Simulation summary

Within SevenNet-l3i5 (machine-learned potential), Sr2TiPbO6 (space group P4/mmm) is found to have a mean atomic volume of 13.9 Å³/atom.
ordered Hf₀.₂₅Ti₀.₇₅ (space group No. 44) (+1.2% uniaxial deformation along [100]) was studied in DFT (PBEsol), where its computed band-gap energy equals 0.00 eV.
Within r2SCAN meta-GGA, Al₄BN₆Y (space group No. 156) (under 6 GPa pressure) is found to have a me* of 2.02 mₑ.
h-boron nitride (space group No. 194) (under 4.5 GPa pressure) was studied in rev-vdW-DF2 (remark: doubtful), where its directionally averaged hole effective mass (harmonic mean) equals 0.866 mₑ.
Within r2SCAN meta-GGA, spinel cadmium chromium selenide (space group No. 227) is found to have a G_VRH of 27.87 GPa, a modulus of elasticity (Hill average) of 74.24 GPa, an elastic modulus C11 of 98.14 GPa, an elastic modulus C12 of 61.31 GPa, an elastic modulus C44 of 36.79 GPa and a largest on-site spin moment of 3.167 Bohr magnetons.
Ir₂Pd₃ (space group No. 71) (+1.2% shear deformation between [001] and [100]) was studied in MACE-MPA-0 (machine-learned potential), where its ΔE vs. the undeformed cell equals 0.377 meV atom⁻¹ and its shear stress τ equals 0.680 GPa.
Within GFN1-xTB (tight binding), ordered Si₀.₅Ge₀.₁₂₅Sn₀.₃₇₅ (space group No. 3) is found to have a Debye temperature ΘD from the average sound velocity of 254.8 K.
Within TPSS, ordered In₀.₂₅Ga₀.₂₅Al₀.₅Sb (space group No. 8) (-0.5% uniaxial deformation along [001]) is found to have a computed band-gap energy of 0.61 eV.
CoFeO₂ (space group No. 156) (-1.5% uniaxial deformation along [0001]) was studied in DFT (PBEsol) (remark: doubtful), where its mean transverse normal strain equals 0.514 %.
Within HSE06 hybrid DFT, cubic PTO (space group No. 221) (under 7.5 GPa pressure) is found to have a computed direct gap Eg,dir of 2.646 eV.
cubic mercuric telluride (space group No. 216) was studied in Stillinger-Weber (force field), where its mean atomic volume equals 33.7 Å³/atom. Experimentally, it has a volume of 33.85 Å³/atom (diffraction).
Within r2SCAN meta-GGA, Co₃Ge₂SiTi₃ (space group No. 189) is found to have a net magnetization of 0.12 μ_B/atom.